First-principles data

When Ge$_2$ZrTiO$_6$ (space group P4/mmm, no. 123) is calculated with SevenNet-l3i5 (machine-learned potential) (remark: without LO-TO splitting), the highest phonon wavenumber at q = 0 (without LO–TO splitting) is 791 cm-1.
When La$_5$Ni$_6$Al$_9$ (space group R-3m, no. 166) is calculated with PBE, the atomic volume is 20 Å³ per atom.
We ran r²SCAN on Fe$_2$CoPd$_2$ (space group I4mm, no. 107) (on the lattice of Fe2CoNi2) and found that its total magnetic moment per atom is 1.7 Bohr magnetons per atom.
When a free-standing 2D crystal of VSnSe$_4$ (+2% uniaxial strain in its plane, at right angles to a shortest lattice vector, other dimensions held) is calculated with PBEsol (remark: doubtful), the total magnetic moment per atom is 0.1 Bohr magnetons per atom.
When Pb$_3$ZnTe$_4$ (space group Cmmm, no. 65) is calculated with PET-MAD-S 1.6 (machine-learned potential), the enthalpy of formation is -0.4 eV atom⁻¹.
When Heusler LiAg$_2$Sn (space group Fm-3m, no. 225) is calculated with MACE-MPA-0 (machine-learned potential), the bulk modulus B$_0$ is 59 GPa.
We ran r²SCAN+D3(BJ) on ZrGeTe$_4$ (space group Cmc2$_1$, no. 36) (+1.5% shear strain between [100] and [001]) and found that its energy relative to the unstrained structure is 0.462 meV atom⁻¹ and its σ$_{shear}$ is 0.332 GPa.
We ran PBE on Co$_3$InN (space group Pm-3m, no. 221) (+2% uniaxial strain along [111], other dimensions held) and found that its mean nearest-neighbour distance is 2.096 Å, its d$_{min}$(N–first shell) is 1.939 Å and its longest center-to-vertex distance in the N coordination polyhedron is 1.939 Å.
We ran LDA on Be$_3$Mn (space group Pm-3m, no. 221) and found that its total magnetic moment per atom is 0.2 Bohr magnetons per atom.
When YbMg$_2$SbBi (space group P3m1, no. 156) (-2.25% uniaxial strain along [0001]) is calculated with SevenNet-l3i5 (machine-learned potential), the lowest Γ-point phonon frequency excluding acoustic modes (imaginary reported as negative) is 52.41 cm-1.
We ran PBEsol on AgPb$_2$ (space group P6/mmm, no. 191) and found that its near-Fermi-level density of states (DOS, window half-width ≈ 0.2 eV) is 0.486 states/eV per atom and its average Fermi velocity is 8.795 10⁵ m/s.
We ran PBE on Pb2ZrHfO6 (space group P4/mmm) (at 3 GPa) and found that its calculated minimum direct band gap is 2.446 eV.
When In$_3$GaSbBi$_3$ (space group Pmm2, no. 25) (+1% uniaxial strain along [100]) is calculated with vdW-DF-C09, the atomic volume is 29 Å³ per atom.
When PbSb2O6-type calcium metaantimonate is calculated with MACE-MPA-0 (machine-learned potential), the atomic volume is 14 Å³ per atom. Measurements on it find a volume of 13.27 Å³/atom (294 K, diffraction).
We ran LDA on PbHg6S7 (space group R3m) and found that its enthalpy of formation is -0.4 eV atom⁻¹.
When RbSnBr3 (space group Pm-3m) (+0.5% biaxial strain in the (111) plane) is calculated with PBE0, the calculated minimum direct band gap is 2.128 eV.
We ran GFN1-xTB (tight binding) on Si$_2$GeN$_4$ (space group P2$_1$/m, no. 11) (+2% uniaxial strain along [010]) and found that its directional harmonic mean hole mass ⟨1/m$_h$*⟩⁻¹ is 2.030 m0, its energy relative to the unstrained structure is 4.241 meV atom⁻¹ and its tension-positive uniaxial stress is 5.753 GPa.
When Cs$_3$LuCl$_3$Br$_3$ (space group R3m, no. 160) (at 1.5 GPa) is calculated with PBEsol, the atomic volume is 38 Å³ per atom.
We ran PBE+D3 on In$_3$PAs$_2$ (space group P3m1, no. 156) and found that its enthalpy of formation is -0.3 eV atom⁻¹.
When GaAlAsSb (space group R3m) (+1.6% biaxial strain in the (0001) plane, other dimensions held) is calculated with MACE-MPA-0 (machine-learned potential) (remark: without LO-TO splitting), the highest phonon wavenumber at q = 0 (without LO–TO splitting) is 286 cm-1.
We ran PBEsol on chromium sesquioxide (Cr$_2$O$_3$) (space group R-3c, no. 167) (+0.5% biaxial strain in the (11-20) plane) and found that its lattice parameter a is 4.859 Å, its c is 13.81 Å, its mass per unit volume is 5.393 g/cm^3, its mean nearest-neighbour distance is 1.941 Å, its d$_{min}$(O–first shell) is 1.941 Å and its longest center-to-vertex distance in the O coordination polyhedron is 2.004 Å. As measured, unstrained Cr2O3 (R-3c) has a = 4.957, c = 13.592 Å (diffraction). As measured, unstrained Cr2O3 (eskolaite, R-3c) has a density of 5.22 g/cm³.
When CdSiN2 (space group R3m) is calculated with r²SCAN, the mass per unit volume is 5.730 g/cm^3, the mean nearest-neighbour distance is 1.830 Å, the lattice parameter a is 3.134 Å, the c is 17.22 Å and the mean Cd-site bond distance (CN = 4) is 2.195 Å.
We ran PBEsol on scandium orthoaluminate (ScAlO$_3$) (space group I4/mcm, no. 140) and found that its lattice parameter a is 5.104 Å, its c is 7.165 Å, its mass per unit volume is 4.267 g/cm^3 and its mean nearest-neighbour distance is 1.909 Å. When ScAlO3 (perovskite, Pnma) is measured, the density is 4.28 g/cm³.
When Fe$_3$Co$_2$Mn (space group P-3m1, no. 164) is calculated with PBEsol, the enthalpy of formation is 0.1 eV atom⁻¹.
When Sr4V3O10 (space group I4/mmm) (+1% biaxial strain in the (001) plane) is calculated with PBE, the (001) out-of-plane strain is -0.789 %.
When 2-manganese tetraphosphide (space group P-1, no. 2) is calculated with PBEsol, the enthalpy of formation is -0.5 eV atom⁻¹.
When TiTaRu2 (space group Fm-3m) is calculated with PBEsol (remark: doubtful), the near-Fermi-level density of states (DOS, window half-width ≈ 0.2 eV) is 0.827 states/eV per atom.
We ran vdW-DF-cx on TaWMoN$_3$ (space group P-6m2, no. 187) and found that its calculated band-gap energy is 0.0 eV.
We ran LDA on copper monoiodide (CuI) (space group P3m1, no. 156) (+2% biaxial strain in the (0001) plane) and found that its calculated minimum direct band gap is 1.459 eV. Measurements on unstrained CuI (zincblende, F-43m) find a band gap of 3.1 eV.
We ran LDA on zinc silicon nitride (ZnSiN$_2$) (space group R-3m, no. 166) and found that its directional harmonic mean hole mass ⟨1/m$_h$*⟩⁻¹ is 0.663 m0.
When Hf$_2$ZrNbO$_8$ (space group Amm2, no. 38) is calculated with SevenNet-l3i5 (machine-learned potential), the lowest Γ-point phonon frequency excluding acoustic modes (imaginary reported as negative) is 62.79 cm-1.
We ran SevenNet-0 (machine-learned potential) on Bi$_2$TaOsO$_8$ (space group I-4, no. 82) (remark: without LO-TO splitting) and found that its highest phonon wavenumber at q = 0 (without LO–TO splitting) is 773 cm-1.